Calculated properties

Formula  Symmetry  Case  measured  Theory  Result
zirconium carbosulfide (Zr$_2$CS)  #166  -  -  r2SCAN  modulus of elasticity in shear 102 GPa; Young's modulus 253 GPa
Fe$_5$Al$_4$  #139  -  -  r2SCAN  atomic volume 12.9 A^3/atom
InNHF  P-3m1  (0001) surface  -  r2SCAN+rVV10  depth of the valence band maximum below the vacuum level in semilocal DFT 7.04 eV; depth of the conduction band minimum below the vacuum level in semilocal DFT 5.19 eV
BaCdSiSe$_4$  #40  -  -  HSE06  calculated minimum direct band gap 3.05 eV; calculated electronic band gap E$_g$ with SOC included 3.02 eV
low-pressure magnesium boron nitride  -  -  -  r2SCAN  r2SCAN-calculated ε$_{inf}$ 3.83
LaBiO4  P2/c  -  -  r2SCAN  density 7.63 g/cm3; energy relative to competing phases 17 meV per atom; cohesive energy per atom 5.09 eV/atom
W$_2$Tc$_6$ZnSi$_{15}$  #107  hydrogen interstitial  -  r2SCAN  interstitial hydrogen binding energy -1.60 eV; V(host + one H atom) − V(host) 4.3 Å³; change in total magnetic moment of the cell on adding one H atom 0.00 Bohr magnetons
Ta$_{12}$MoO$_{33}$  #5  -  -  r2SCAN  atomic volume 13.8 A^3/atom
Cr11FeSi24  C222  -  -  HSE06  calculated band gap E$_g$ 0.59 eV
strontium oxide (SrO)  #166  -  SrO (Fm-3m): volume = 17.19 Å³/atom (298 K, diffraction)  r2SCAN  atomic volume 17.1 A^3/atom
Ca$_2$Pt  #225  -  -  r2SCAN  density 5.48 g/cm3; cohesive energy per atom 4.09 eV/atom; total density of states (TDOS) at E$_F$ 0.221 per eV per atom
ZnAlON  #84  -  -  r2SCAN  compression modulus 157 GPa
Zr$_5$CSb$_3$  #62  -  -  r2SCAN  formation energy from the elements -0.69 eV/atom
Zr6C5Sb2  P-3m1  -  -  r2SCAN  formation energy from the elements -0.90 eV/atom
(101) marcasite-type ruthenium diantimonide surface  -  -  -  r2SCAN  surface energy 1.14 J m⁻²
Cu$_9$Au$_2$Ge  #123  -  -  r2SCAN  density 11.21 g/cm3; energy relative to competing phases 16 meV per atom; cohesive energy per atom 3.83 eV/atom; total density of states (TDOS) at E$_F$ 0.30 per eV per atom